Calculated properties

formula	space group	system	functional	remark	result	observed
NiAu$_{4}$In	P4/mmm	-	DFT (LDA)	doubtful	density of states within about 0.2 eV of the Fermi level 0.445 states/eV per atom	-
IrZn2	P-62m	-	PET-MAD-S 1.6 (machine-learned potential)	without LO-TO splitting	top optical phonon 241 cm-1	-
Rb$_{5}$AgO$_{2}$Te	P4/mmm	-	LAK	doubtful: it includes the strain energy of another functional's geometry	energy of formation -1.16 eV/atom	-
PbSnSeS	Pmm2	+2% isotropic strain within the (100) plane	SevenNet-l3i5 (machine-learned potential)	-	lowest optical phonon at the zone centre (negative if imaginary) -113.3 cm⁻¹	-
SrSnO3	Pm-3m	at 10 GPa	TPSSh	-	computed band gap 3.19 eV	SrSnO3 (orthorhombic, Pnma) at ambient pressure: optical gap = 3.88 eV (powder, UV-Vis reflectance)
La$_{2}$Ni$_{2}$GaAs	P$\bar{6}$m2	-	DFT-PBEsol	-	phonon-limited resistivity at 300 K 81.8 μΩ cm	-
TiSn2O6	P-31m	-	DFT-PBEsol	-	volume 11.3 Å³/atom	-
In$_{2}$Ga$_{3}$As$_{4}$Sb	Cm	with the lattice vectors of In$_{2}$Al$_{3}$As$_{4}$Sb	DFT-PBEsol	-	lowest optical phonon at the zone centre (negative if imaginary) 47.08 cm⁻¹	-
Cs$_{4}$H$_{4}$TeS$_{3}$	Cm	-	DFT-PBEsol	-	computed smallest direct gap 1.407 eV	-
Ru3CdSiGe	I4/mmm	-	PET-OMat-S (machine-learned potential)	-	volume 14.6 Å³/atom	-
SrZn$_{2}$Si$_{2}$N	Fmmm	-	HISS	-	density of states within about 0.4 eV of the Fermi level 0.157 states/eV per atom; highest zone-centre vibration of the computed cell 1075 cm⁻¹	-
ScSn3C3N	Pm	-	LAK	-	mean electron mass 0.24 m_e	-
ZnSiN$_{2}$	P3m1	uniaxial strain ∥ [11$\bar{2}$0]: +0.75%	DFT (LDA)	-	computed smallest direct gap 0.905 eV	-
CsTlGeCl$_{5}$Br	Imm2	-	DFT-HSE06	without LO-TO splitting	top optical phonon 308 cm-1	-
Sn$_{2}$PtSe$_{5}$S	Cm	-	r²SCAN+rVV10	-	volume 24.7 Å³/atom	-
CrCdInF6	P312	-	DFT-HSE06	-	elastic Debye temperature 198.8 K	-
Ra$_{2}$AsI	R$\bar{3}$m	uniaxial strain ∥ [11$\bar{2}$0]: -2%	DFT-r2SCAN	-	static permittivity 11.8	-
GeAsSe	Pnna	+3% isotropic strain within the (001) plane	r²SCAN+D3(BJ)-ATM	-	computed smallest direct gap 1.595 eV	-
V$_{2}$Ru$_{2}$Pt$_{3}$Au	Fmmm	-	DFT (LDA)	-	density of states within about 0.4 eV of the Fermi level 1.024 states/eV per atom; spin polarisation near the Fermi level 26.47 %; largest spin moment on one atom 0.574 μB	-
Zr$_{5}$SiN$_{8}$	R$\bar{3}$m	-	PET-OMat-S (machine-learned potential)	-	energy of formation -1.33 eV/atom	-
K$_{2}$NaH$_{2}$F	Cm	-	r²SCAN+D3(BJ)	-	mean electronic relative permittivity 2.423; long-wavelength refractive index (mean over directions) 1.556	-
AgVF$_{6}$	C2/m	-	DFT-HSE06	-	computed band gap 2.11 eV	-
MgNiP	P4/nmm	-	PET-OMat-S (machine-learned potential)	-	volume 14.3 Å³/atom	-
TiRu	Pnma	-	DFT-PBEsol	-	volume 14.6 Å³/atom	TiRu (Pm-3m): volume = 14.47 Å³/atom (diffraction)